First-principles data

Q: What does BEEF-vdW give for the gadolinium zinc germanide GdZn2Ge2 (space group I4/mmm) (in the unit cell of GdCu2Ge2)?
A: The mean density of states in a window of roughly ±0.2 eV centred on EF is 0.442 states/eV per atom, the electron spin polarization in an energy window around EF is -24.65 % and the maximum local spin moment is 6.693 μ_B.

Task: estimate the vdW-DF result for the lanthanum copper aluminum germanide LaCuAl4Ge2 (space group R-3m).
Answer: mean density of states in a window of roughly ±0.2 eV centred on EF 0.205 states/eV per atom

Q: What does r2SCAN meta-GGA give for the indium aluminum telluride InAlTe3 (space group Pm-3m) (remark: doubtful)?
A: The mean density of states in a window of roughly ±0.2 eV centred on EF is 0.555 states/eV per atom.

Task: estimate the r2SCAN meta-GGA result for the Au-Cu-Sn compound Au2CuSn (space group Fm-3m) (at a pressure of 4 GPa).
Answer: mean density of states in a window of roughly ±0.2 eV centred on EF 0.256 states/eV per atom and mean magnitude of the group velocity on the Fermi surface 9.995 10⁵ m/s

Task: estimate the r2SCAN+SOC result for the lutetium bismuth sulfide Lu5BiS4 (space group Immm).
Answer: mean density of states in a window of roughly ±0.2 eV centred on EF 0.394 states/eV per atom

Task: estimate the MS-B86bl result for C40 TiSi2 (+1% isotropic strain within the (10-10) plane).
Answer: mean density of states in a window of roughly ±0.2 eV centred on EF 0.387 states/eV per atom

Task: estimate the r2SCAN meta-GGA result for the Li-Cu compound Li3Cu7 (space group C2/m).
Answer: mean density of states in a window of roughly ±0.2 eV centred on EF 0.302 states/eV per atom

Task: estimate the PBEsol+SOC result for the Mg-La-Ni-In compound MgLa2NiIn (space group P4/mmm).
Answer: mean density of states in a window of roughly ±0.2 eV centred on EF 0.838 states/eV per atom

Task: estimate the WC result for the Hf-Pd-Al compound HfPd4Al3 (space group R-3m) ((0001) in-plane biaxial strain of -3%, no out-of-plane cell relaxation).
Answer: mean density of states in a window of roughly ±0.2 eV centred on EF 0.489 states/eV per atom

Q: What does WC give for the Ti-Pt-Al compound TiPt3Al5 (space group Imm2)?
A: The mean density of states in a window of roughly ±0.2 eV centred on EF is 0.594 states/eV per atom.

Q: What does AM05 give for CV2 (space group P-3m1) (-2% biaxial strain in the (11-20) plane)?
A: The mean density of states in a window of roughly ±0.2 eV centred on EF is 0.543 states/eV per atom and the mean magnitude of the group velocity on the Fermi surface is 2.228 10⁵ m/s.

Q: What does GGA-PBEsol give for the Cr-Mn-Ir-Ni compound CrMnIrNi (space group Pmmm) (remark: not the ground state; doubtful)?
A: The mean density of states in a window of roughly ±0.2 eV centred on EF is 1.069 states/eV per atom, the mean magnitude of the group velocity on the Fermi surface is 2.966 10⁵ m/s, the arithmetic mean of the Voigt and Reuss shear moduli is 174.9 GPa, the Hill-averaged Young's modulus is 441.3 GPa, the VRH Poisson's ratio is 0.261 and the isotropic aggregate VP is 6.472 km s⁻¹.

Task: estimate the r2SCAN+SOC result for the hafnium ruthenium germanide Hf2RuGe2 (space group P4/mbm).
Answer: mean density of states in a window of roughly ±0.2 eV centred on EF 0.283 states/eV per atom

Task: estimate the DFT-LDA result for the Mn-Co-Ni compound Mn2CoNi (space group Cmmm).
Answer: mean density of states in a window of roughly ±0.2 eV centred on EF 1.676 states/eV per atom, mean magnitude of the group velocity on the Fermi surface 2.269 10⁵ m/s, electron spin polarization in an energy window around EF 5.60 % and maximum local spin moment 0.480 μ_B

Q: What does GGA-PBEsol give for Ba2Fe2Rh2As3P (space group C2) (at 4.5 GPa)?
A: The mean density of states in a window of roughly ±0.2 eV centred on EF is 0.542 states/eV per atom.

Q: What does r2SCAN meta-GGA give for the strontium cobalt tungsten oxide Sr2CoWO6 (space group Fm-3m)?
A: The mean density of states in a window of roughly ±0.2 eV centred on EF is 0.454 states/eV per atom, the electron spin polarization in an energy window around EF is -100 % and the maximum local spin moment is 2.706 μ_B.
In experiments on Sr2CoWO6 (P21/c), the ordered moment is 2.35 μB (powder, for Co, 4 K, neutron diffraction).

Q: What does GGA-PBEsol give for the vanadium nickel germanide VNi2Ge (space group I4/mmm)?
A: The mean density of states in a window of roughly ±0.2 eV centred on EF is 1.116 states/eV per atom, the mean magnitude of the group velocity on the Fermi surface is 1.743 10⁵ m/s, the electron spin polarization in an energy window around EF is 32.29 % and the maximum local spin moment is 0.550 μ_B.

Task: estimate the r2SCAN+rVV10 result for WVS4 (space group Cm) (on the lattice of WMoS4).
Answer: mean density of states in a window of roughly ±0.2 eV centred on EF 0.437 states/eV per atom

Task: estimate the GGA-PBEsol result for Ti2S3 (space group R-3) (+3% uniaxial strain along [11-20], other dimensions held).
Answer: mean density of states in a window of roughly ±0.2 eV centred on EF 0.608 states/eV per atom, strain energy per atom 7.774 meV atom⁻¹ and uniaxial stress (+ tensile, − compressive) 4.640 GPa

Task: estimate the TPSS result for the Sr-Ag-Sn compound SrAg2Sn3 (space group P6/mmm) (in the unit cell of SrAg2Al3).
Answer: mean density of states in a window of roughly ±0.2 eV centred on EF 0.324 states/eV per atom

Q: What does LAK give for the Ca-Rh-Sn compound Ca4RhSn3 (space group Pmm2)?
A: The mean density of states in a window of roughly ±0.2 eV centred on EF is 0.512 states/eV per atom.

Q: What does HSE06 hybrid DFT give for URuGa5 (space group P4/mmm) (remark: not the ground state; doubtful: the run may have ended in a false, metastable or unconverged electronic or spin state)?
A: The mean density of states in a window of roughly ±0.2 eV centred on EF is 0.366 states/eV per atom, the electron spin polarization in an energy window around EF is 5.76 % and the maximum local spin moment is 2.020 μ_B.

Task: estimate the GGA-PBEsol result for TaTiMn (space group Imma).
Answer: mean density of states in a window of roughly ±0.2 eV centred on EF 0.734 states/eV per atom

Task: estimate the r2SCAN+D3(BJ) result for trigonal BaSi2 (-0.75% isotropic strain within the (11-20) plane).
Answer: mean density of states in a window of roughly ±0.2 eV centred on EF 0.296 states/eV per atom and mean magnitude of the group velocity on the Fermi surface 5.885 10⁵ m/s